We ran DFT-r2SCAN on Sn4As3 [#166] and found that its density is 6.53 g/cc, its formation energy ΔEcp relative to the most competing phases is 14 meV/atom, its cohesion energy is 3.15 eV atom⁻¹ and its total DOS at the Fermi energy is 0.28 per eV per atom.
We ran PET-MAD, in a cluster expansion on structures that the potential relaxed and DFT didn't on LiPd [#187] and found that its order–disorder transition temperature from an MLIP-based cluster expansion is 1531 K, its complete disordering temperature (MLIP-based cluster expansion) is 1593 K, its antisite fraction at 1000 K from an MLIP-based cluster expansion is 1.5 % and its E_ord (MLIP-CE) is 102 meV/atom.
When ThZr(CN2)N2 [Pm] is calculated with DFT-r2SCAN, the atomic volume is 17.0 Å³ per atom.
We ran r2SCAN+D4 on MoO3 [Cm] and found that its effective hole mass mh* along the direction of smallest mass is 0.89 m_0, its VB1–VB2 splitting at the VBM is 0.85 eV and its average in-plane electron effective mass is 0.57 m_0.
When SbAsO4 [#11] is calculated with r2SCAN+D4, the density is 4.88 g/cc and the formation energy ΔEcp relative to the most competing phases is 26 meV/atom.
When Na2WO4 [C2/c] (gap: HSE06, wavelength: 278, thickness: 500) is calculated with an independent-particle absorption spectrum (r2SCAN+rVV10, shifted to HSE06's gap), the theoretical optical absorption edge minus bandgap is 0.03 eV, the refractive index at 278 nm is 2.18 and the birefringence Δn at 278 nm is 0.153. In experiments on Na2WO4 (Fd-3m), the refractive index is 1.679 (powder, at 589 nm, grain immersion).
When Ti5Ru7Sb3 [R3m] is calculated with DFT-r2SCAN, the density is 9.21 g/cc, the formation energy ΔEcp relative to the most competing phases is 27 meV/atom, the cohesion energy is 5.66 eV atom⁻¹ and the total DOS at the Fermi energy is 0.55 per eV per atom.
When AsTeI [#156] is calculated with r2SCAN+rVV10, the highest hole effective mass in any crystal direction is 0.95 m_0, the VB1–VB2 splitting at the VBM is 0.73 eV, the minimum interband spacing to the next-higher band over near-edge electron states is 0.31 eV, the minimum energy spacing between the highest and second-highest valence bands near the band edge is 0.60 eV and the mean effective mass m* of the heavier charge carrier is 0.59 m_0.
When NaLi4AuO4 [#12] is calculated with r2SCAN+rVV10, the density is 4.84 g/cc, the formation energy ΔEcp relative to the most competing phases is 4 meV/atom and the cohesion energy is 3.88 eV atom⁻¹.
We ran DFT-r2SCAN on ScAcO3 [Imma] and found that its heat of formation is -3.82 eV atom⁻¹.
When K2NaP [#216] is calculated with r2SCAN+rVV10, the atomic volume is 26.3 Å³ per atom.
We ran r2SCAN+rVV10 on BaZnBi2 [I4/mmm] and found that its solar absorptivity of a planar surface is 51 %, its Q_LSP (−ε′/ε″) at 555 nm is 0.00, its reflectance at 555 nm is 37 %, its light transmittance τv of a layer of thickness 10 nm under daylight illumination is 34 % and its difference in reflectivity between polarization directions at a wavelength of 555 nm is 6 points.
We ran optB88-vdW on gamma′-GaSe and found that its net spin moment is 0.00 Bohr magnetons per atom.
When Y2O2S [P63/mmc] is calculated with DFT-r2SCAN, the density is 4.86 g/cc, the formation energy ΔEcp relative to the most competing phases is 12 meV/atom and the cohesion energy is 6.88 eV atom⁻¹. When Y2O2S (hexagonal, P-3m1) is measured, the density is 4.9 g/cm³.
When Ba3Ni2As2H4 [#139] is calculated with r2SCAN, from the Fermi surface, the direction-averaged plasma frequency is 3.00 eV.
We ran DFT-r2SCAN on Zr4NbZn3 [Im-3m] and found that its heat of formation is -0.20 eV atom⁻¹.
We ran r2SCAN+rVV10 on Rb2MoSe4 [#62] and found that its heat of formation is -0.98 eV atom⁻¹.
We ran RPBE against the same structure on ordered Hf0.5Zr0.5N [#166] (compare: structure) and found that its RPBE energy relative to the lower-energy structure reported for its trial is 33 meV/atom.
We ran DFT-r2SCAN on TiTa8 [#139] and found that its heat of formation is 0.03 eV atom⁻¹.
When Rb2MgGeBr6 [P21] is calculated with r2SCAN+rVV10, the net spin moment is 0.00 Bohr magnetons per atom.
When Na2HgF4 [#62] is calculated with DFT-r2SCAN, the density is 5.73 g/cc, the formation energy ΔEcp relative to the most competing phases is 22 meV/atom and the cohesion energy is 3.23 eV atom⁻¹.
We ran r2SCAN, quasi-harmonic to first order on WTcSb [#216] and found that its mean linear thermal expansion coefficient at room temperature from r2SCAN is 5.7 ×10⁻⁶ K⁻¹, its average linear thermal expansion coefficient from 300 to 1000 K calculated with r2SCAN is 5.9 ×10⁻⁶ K⁻¹ and its r2SCAN Grüneisen parameter γ at room temperature is 1.68.
When Hf2TaN4 [#65] (wavelength: 633, thickness: 10) is calculated with DFT-PBE, the minimum principal-axis plasma energy ħω_p,min is 3.86 eV, the spectral width of the transparent region above the lowest plasmon frequency is 0.37 eV, the reflectance at 633 nm is 20 %, the Q_LSP (−ε′/ε″) at 633 nm is 0.00, the lightness index L* is 60 and the a* value is -8.
We ran DFT-r2SCAN on Na2O2 [#189] and found that its electron density-of-states effective mass is 0.85 m_0, its lightest principal electron mass is 0.40 m_0, its maximum directional electron effective mass is 1.29 m_0, its energy separation to the next conduction band at the CBM is 0.62 eV, its hole density-of-states effective mass is 5.84 m_0 and its effective hole mass mh* along the direction of smallest mass is 2.17 m_0.
When ScRu3C [#221] is calculated with r2SCAN+rVV10, the density is 9.03 g/cc, the formation energy ΔEcp relative to the most competing phases is -1 meV/atom, the cohesion energy is 6.69 eV atom⁻¹ and the total DOS at the Fermi energy is 0.45 per eV per atom.
We ran DFT-PBEsol on RbAuH4 [#140] and found that its density is 4.82 g/cc.
When Cs3BiF6 [Fm-3m] is calculated with r2SCAN+rVV10, the density is 4.78 g/cc and the cohesion energy is 3.84 eV atom⁻¹.
We ran DFT-r2SCAN on ScNi4Tl [F-43m] (element: Ni) and found that its average screening contribution to the Ni 2p3/2 shift is -0.27 eV.
When K2Ga2As2O7 [#44] is calculated with DFT-r2SCAN, the net spin moment is 0.00 Bohr magnetons per atom.
When GeSeS [#59] is calculated with r2SCAN+rVV10, the density is 4.26 g/cc, the formation energy ΔEcp relative to the most competing phases is 42 meV/atom and the cohesion energy is 3.59 eV atom⁻¹. Experiment gives GeSeS (β) a density of 3.6 g/cm³ (phase obtained by shock compression).
We ran DFT-HSE06 on Cu2CdO2 [#141] and found that its atomic volume is 13.2 Å³ per atom.
When Tl2Cu2TiSe4 [#132] is calculated with DFT-r2SCAN, the net spin moment is 0.00 Bohr magnetons per atom.